Computed values

At the DFT (r2SCAN) level, magnesium iron hexahydride [Fm-3m, No. 225] (pressure: 5 GPa) shows a volume of 6.7 Å³ per atom. In experiments on Mg2FeH6 (Fm-3m) at ambient pressure, the volume is 7.38 Å³/atom (diffraction). According to MACE-MPA-0 (machine-learned potential), Cu4Zn5 [I4/mmm, No. 139] has an elastic constant C44 of 65.52 GPa, a Poisson's ratio (Hill average) of 0.357, a longitudinal speed of sound in a polycrystal of 4.187 km/s, a transverse speed of sound in a polycrystal of 1.974 km/s and an elastic Debye temperature of 280.2 K. According to DFT (r2SCAN), RhPtW [P4/nmm, No. 129] has a volume of 15.0 Å³ per atom. According to DFT (PBEsol), Au2Rb5CsBr4 [C2/m, No. 12] (ε_biax = -0.5% in the (001) plane) has an energy relative to the unstrained cell of 0.096 meV/atom and a mean in-plane stress, positive in tension of -0.075 GPa.